Simulation summary

Formula & Space group & System & experiment & Functional & Remark & Highest zone-center phonon frequency [cm-1] \\
\hline
NbP & Pnma & - & NbP (I41md): highest zone-centre phonon = 391 cm⁻¹ (single crystal, Raman at room temperature) & GGA-PBEsol & without LO-TO splitting & 391 \\
InSbS3 & C2/m & under biaxial strain of +1% in the (100) plane & - & r2SCAN+D3(BJ) & without LO-TO splitting & 317 \\
MnLaAs & P4/nmm & - & - & rVV10 & without LO-TO splitting & 236 \\
ZnCd3S4 & R3m & - & - & r²SCAN & without LO-TO splitting & 327 \\
WGe2 & I4/mmm & -2% biaxial strain in the (001) plane & - & r²SCAN & without LO-TO splitting & 271 \\
TiHf4S6Se4 & P3m1 & uniaxial strain ε = +1% along [1-100] & - & r2SCAN+D3(BJ) & without LO-TO splitting & 329 \\
V4Ta2CN2 & C2 & - & - & GGA-PBEsol & without LO-TO splitting & 754 \\
IrNi5 & Cmmm & -1.5% biaxial strain in the (010) plane & - & SevenNet-l3i5 (machine-learned potential) & without LO-TO splitting & 280 \\